First-principles data

When hexagonal NiSn3 (P63/m, hexagonal) is calculated with PBEsol, the formation enthalpy is -0.11 eV atom⁻¹.
We ran PBEsol on the (101) surface of tetragonal Li4SSe (P4/mmm, tetragonal) (16.7 Å thick layer) and found that its average nearest-neighbour interatomic distance is 2.487 Å, its height difference between the highest and lowest nuclei in the film is 14.88 Å and its minimum distance between any two atoms is 2.416 Å.
When the (001) surface of tetragonal ZrNiSi (I4/mmm, tetragonal) (12.9 Å thick layer) is calculated with vdW-DF-C09, the density of states within about 0.2 eV of the Fermi energy is 0.626 states/eV per atom.
We ran HSE12 on the (11-20) surface of hexagonal FrLuS2 (P63/mmc, hexagonal) (7.9 Å thick layer) and found that its electron affinity is 1.36 eV.
When the (100) surface of monoclinic PtPd3P (C2/m, monoclinic) (10.9 Å thick layer) is calculated with r2SCAN, the surface energy is 1.48 J/m^2.
We ran DD-r2SCANH on Te substituting for S (site 1 of 2) in monoclinic Sc2S3 (C2/c, monoclinic) (sublattice concentration 1/30) and found that its theoretical largest E_g near the Fermi energy is 1.732 eV and its theoretical HOMO-LUMO gap is 1.732 eV. Measurements on undoped Sc2S3 (Fddd) find a band gap of 2.8 eV.
We ran r2SCAN on the (001) surface of Sn3AsTe2 (C2/m) (19.7 Å film) and found that its theoretical energy band gap is 0.00 eV.
We ran HSE06 on the (100) surface of CaPd2Sn (Pna21) (11.2 Å film) and found that its electron work function is 3.35 eV.
When orthorhombic BaCa2Pb (Cmcm, orthorhombic) is calculated with HSE06, the theoretical energy band gap is 0.00 eV.
When the (11-20) surface of hexagonal YScCTe (P63mc, hexagonal) (9.2 Å thick layer) is calculated with r2SCAN, the electron affinity is 3.86 eV.
When Cr substituting for Ti (site 1 of 2) in rhombohedral Ti4NbC3N2 (R-3m, rhombohedral) (sublattice concentration 1/16) is calculated with PBEsol, the density of states within about 0.4 eV of the Fermi energy is 0.319 states/eV per atom, the electron spin polarization in an energy window around E_F is -1.09 %, the net μ_spin per cell is 1.407 μ_B and the maximum spin magnetic moment on a single atom is 1.350 μ_B.
We ran r2SCAN on the (10-10) surface of hexagonal YAuSi (P-62m, hexagonal) (18.0 Å thick layer) and found that its surface energy is 1.59 J/m^2.
When trigonal Mg4SiGeO8 (P3m1, trigonal) is calculated with r2SCAN+D3(BJ), the volume per atom is 10.5 Å³ per atom.
We ran MEAM (force field) on tetragonal CoPd2 (I4/mmm, tetragonal) and found that its bulk modulus is 255 GPa.
When PdAsS (P213) is calculated with HSE03, the density of states within about 0.4 eV of the Fermi energy is 0.379 states/eV per atom.
We ran mTASK on the (110) surface of tetragonal Fe2CoPt2Ni (P4mm, tetragonal) (5.6 Å thick layer) and found that its electron work function is 4.41 eV.
We ran optB88-vdW on neutral Sc on the Y site in trigonal YSc2Al3N6 (P-3m1, trigonal) (48-atom supercell, elemental reference states) (remark: doubtful: it includes the strain energy of another functional's geometry) and found that its ΔE_f is -1.33 eV.
We ran PBEsol on the (110) surface of ScAg8 (I4/mmm) (6.1 Å film) and found that its electron work function is 4.42 eV.
We ran r2SCAN+rVV10 on HfTe5 (Cm) and found that its theoretical energy band gap is 0.43 eV. In the lab, HfTe5 (Cmcm) shows a band gap of 0.03 eV (single crystal, Arrhenius fit of resistivity).
When Ga substituting for Cd (next to 4 Te) in monoclinic Cd2Zn3S2Te3 (Cm, monoclinic) (sublattice concentration 1/6) is calculated with r2SCAN+D3(BJ)-ATM (remark: doubtful: the moment doesn't fit the electron count, so bands are partly filled on this k-mesh), the theoretical largest E_g near the Fermi energy is 0.520 eV and the theoretical HOMO-LUMO gap is 0.000 eV.
When dittmarite-type KH2MnPO5 is calculated with PBEsol (remark: not the ground state; doubtful: two programs disagree under PBEsol), the average electron effective mass is 4.15 m_e.
We ran PBEsol on monoclinic La2CoGe2 (C2/m, monoclinic) and found that its density of states within about 0.4 eV of the Fermi energy is 0.832 states/eV per atom.
We ran MS2 on triclinic FeTaNbS6 (P1, triclinic) (remark: doubtful: it includes the strain energy of another functional's geometry) and found that its alloy formation enthalpy from the Cm parent compounds FeTa2S6 and FeNb2S6 is -0.208 meV per atom.
When a neutral vacancy on the Gd sublattice in orthorhombic Gd2CuO4 (Cmce, orthorhombic) (cell size N_atoms = 28) is calculated with PBEsol, the density of states within about 0.4 eV of the Fermi energy is 0.517 states/eV per atom, the electron spin polarization in an energy window around E_F is 61.19 %, the net μ_spin per cell is 46.04 μ_B and the maximum spin magnetic moment on a single atom is 6.801 μ_B.
When ScNaNb2O7 (C2) is calculated with HSE06+BSE, the binding energy of the first direct exciton is 1.278 eV, the optical gap (lowest bright exciton) is 4.331 eV and the n_BSE(589 nm) is 2.079.
We ran rVV10 on Cl substituting for O in monoclinic AgNCO (P21/m, monoclinic) (sublattice concentration 1/8) (remark: doubtful: the cell isn't fully relaxed) and found that its net μ_spin per cell is 0.832 μ_B and its maximum spin magnetic moment on a single atom is 0.160 μ_B.
We ran r2SCAN+SOC on Ta substituting for Nb in NbSi (P213) (1 in 16) and found that its density of states within about 0.4 eV of the Fermi energy is 0.444 states/eV per atom.
When Rh substituting for Sr (10-fold site) in rhombohedral Sr3V2O8 (R-3m, rhombohedral) (sublattice concentration 1/6) is calculated with PBEsol (remark: doubtful: differences from other cells or methods may come from unequal k-meshes, smearings or other settings), the maximum spin magnetic moment on a single atom is 2.018 μ_B.
We ran HSE06 on the (11-20) surface of trigonal Al4P2AsSb (P3m1, trigonal) (4.0 Å thick layer) and found that its theoretical energy band gap is 2.54 eV.
When the (010) surface of orthorhombic Sc3RhCo2Ge3 (Amm2, orthorhombic) (5.5 Å thick layer) is calculated with HSE06, the net magnetic moment μ is 0.38 μ_B/atom.
We ran HSE06+D3(BJ) on neutral Mo on the W site in trigonal WMoAs2Br2 (P3m1, trigonal) (24-atom supercell, elemental reference states) (remark: doubtful: it includes the strain energy of another functional's geometry) and found that its ΔE_f is -0.64 eV.
We ran AM05 on the (110) surface of tetragonal Sc3AuAl2 (P4/mmm, tetragonal) (9.6 Å thick layer) and found that its density of states within about 0.2 eV of the Fermi energy is 0.892 states/eV per atom.